Computed values

evGW0@r2SCAN gives AgCNS (Pnnm) a calculated min. direct gap of 3.997 eV.
AM05 gives Hg3Zn5S8 (P3m1) (same cell size and shape as Cd5Hg3S8) a calculated min. direct gap of 0.229 eV.
HSE06 gives ZnSn2C3N6 (C2/m) (at 16 GPa) a calculated min. direct gap of 1.530 eV.
HSE06 gives InGa2Sb3 (P63mc) a calculated min. direct gap of 0.247 eV.
GW (G0W0@HSE06) gives Ga2InBAs4 (Pmm2) a calculated min. direct gap of 0.983 eV.
r2SCAN+rVV10 predicts that AuSrBaAs (F-43m) (same cell size and shape as BaSrAuSb) has a calculated min. direct gap of 1.158 eV.
CAM-B3LYP predicts that BaYAgS2Se (Cmcm) has a calculated min. direct gap of 5.298 eV.
TASK gives Cd2Hg3SSe4 (R3m) a calculated min. direct gap of 0.451 eV.
LDA predicts that CdIn2GeN4 (I-42m) has a calculated min. direct gap of 0.247 eV.
mBJ gives VTl3Se4 (I-43m) ((111) plane strained biaxially by +4.5%) a calculated min. direct gap of 1.683 eV.
HSE06+D3 gives C5N4 (R3c) (P = 1.5 GPa) a calculated min. direct gap of 7.311 eV.
HSE06+D3 gives TlCl2Br (Cm) (at 1.5 GPa) a calculated min. direct gap of 2.997 eV.
r2SCAN+rVV10 gives tungsten oxytetrachloride (WOCl4) (I4) ((001) plane strained biaxially by -0.5%) a calculated min. direct gap of 2.242 eV.
HSE06+D3(BJ) predicts that Ac3H3I2ClBr3 (Cm) has a calculated min. direct gap of 4.892 eV.
When CdSiO3 (P21/c) is measured, the band gap is 5.1 eV (powder, 10 K, synchrotron UV-VUV luminescence excitation edge). HSE06 predicts that CdSiO3 (Ibam) has a calculated min. direct gap of 4.472 eV.
Experimentally, unstrained AlAs (F-43m) has a smallest direct gap of 3.0 eV (300 K). HSE06 gives cubic aluminum arsenide ((001) plane strained biaxially by -0.75%) a calculated min. direct gap of 2.929 eV.
When unstrained MgSe (zinc blende, F-43m) is measured, the band gap is 4.05 eV (300 K). HSE06 gives rock-salt MgSe (Fm-3m) (-1% uniaxial strain along [111]) a calculated min. direct gap of 3.560 eV, a strain-induced change in total energy of 0.756 meV/atom and a uniaxial stress (tension positive) of -1.144 GPa.
M11 predicts that InAl3P4 (Amm2) has a calculated min. direct gap of 6.280 eV.
DD-r2SCANH gives CsScTe2 (P63/mmc) a calculated min. direct gap of 2.431 eV.
PBEsol gives YAgS2 (P3m1) a calculated min. direct gap of 2.054 eV.
PBEsol predicts that aluminum monoxycarbide (Al2CO) (P-4m2) ((001) plane strained biaxially by +2%) has a calculated min. direct gap of 1.497 eV.
GLLB-SC gives rocksaline MoMgN2 (-0.8% uniaxial strain parallel to [11-20]) a calculated min. direct gap of 1.998 eV.
HISS predicts that palmierite-type Ba3Nb2O8 (R-3m) (-0.8% biaxial strain in the (0001) plane) has a calculated min. direct gap of 7.023 eV.
DD-RSH-CAM+SOC gives delafossite YCuO2 (R-3m) a calculated min. direct gap of 5.077 eV.